Calculated properties

When Ta2TiVC4 (space group #12) (+2.4% uniaxial strain parallel to [010]) is calculated with PW91, the DOS within ~0.2 eV of EF is 0.423 states/eV per atom.
When indium (In) (space group #229) is calculated with PBE, the DOS within ~0.2 eV of EF is 0.472 states/eV per atom, the ⟨vF⟩ is 14.64 10⁵ m/s, the c11 is 35.45 GPa, the c12 is 36.75 GPa and the c44 is 9.87 GPa.
When CrFeAs (space group P-62m) is calculated with AM05 (remark: not the ground state), the DOS within ~0.2 eV of EF is 1.119 states/eV per atom, the DOS spin polarization near EF is 30.79 % and the largest local magnetic moment (spin contribution) is 2.346 μ_B. Experimentally, it has an ordered moment of 1.11 μB (single crystal, for Cr, 2.5 K, single-crystal neutron diffraction).
We ran PBE on RuNiAg (space group #42) (same cell size and shape as RuNiCu) and found that its DOS within ~0.2 eV of EF is 1.332 states/eV per atom and its ⟨vF⟩ is 2.753 10⁵ m/s.
When PbHgTe2 (space group #166) is calculated with PBEsol, the DOS within ~0.2 eV of EF is 0.353 states/eV per atom and the ⟨vF⟩ is 7.058 10⁵ m/s.
When Li2H2PCl (space group Pm) is calculated with vdW-DF (remark: doubtful), the DOS within ~0.2 eV of EF is 0.069 states/eV per atom.
When CaCd2 (space group #74) (same cell size and shape as CaZn2) is calculated with PBEsol, the DOS within ~0.2 eV of EF is 0.461 states/eV per atom.
When a sheet of NbWTe4 is calculated with r2SCAN, the DOS within ~0.2 eV of EF is 0.570 states/eV per atom.
We ran PBE+SOC on rock-salt ZrN (space group Fm-3m) and found that its DOS within ~0.2 eV of EF is 0.331 states/eV per atom and its ⟨vF⟩ is 10.19 10⁵ m/s.
We ran LDA on IrPt3Si4 (space group #6) (biaxial ε∥ = +2.4%, (010) plane) and found that its DOS within ~0.2 eV of EF is 0.251 states/eV per atom.
We ran PBEsol on InAl3C3 (space group #187) (+0.75% uniaxial strain parallel to [1-100]) and found that its DOS within ~0.2 eV of EF is 0.267 states/eV per atom, its strain energy is 0.312 meV atom⁻¹ and its axial stress under uniaxial loading (tensile positive) is 1.023 GPa.
We ran PBEsol on LaPdSb2 (space group #129) and found that its DOS within ~0.2 eV of EF is 0.674 states/eV per atom, its Hill shear modulus is 31.78 GPa, its polycrystalline Young's modulus (Hill) is 82.98 GPa, its c11 is 117.0 GPa, its c12 is 54.85 GPa and its c13 is 50.87 GPa.
We ran PBEsol on Hf2S (space group P63/mmc) (-1.6% biaxial strain in the (0001) plane) and found that its DOS within ~0.2 eV of EF is 0.448 states/eV per atom, its strain energy is 7.643 meV atom⁻¹ and its average in-plane normal stress (+ tensile, − compressive) is -3.943 GPa.
When PdCo2Ni (space group P21/m) (+2% biaxial strain in the (100) plane, other dimensions held) is calculated with PBEsol, the DOS within ~0.2 eV of EF is 1.023 states/eV per atom, the DOS spin polarization near EF is -69.25 %, the largest local magnetic moment (spin contribution) is 1.772 μ_B, the strain energy is 13.80 meV atom⁻¹ and the average in-plane normal stress (+ tensile, − compressive) is 9.221 GPa.
We ran optB88-vdW on HfNb2CN2 (space group #156) (shear strain of +2.25% between the [1-100] and [0001] directions) and found that its DOS within ~0.2 eV of EF is 0.417 states/eV per atom.
When CoFe4 (space group #69) is calculated with PBEsol (remark: doubtful), the DOS within ~0.2 eV of EF is 1.002 states/eV per atom.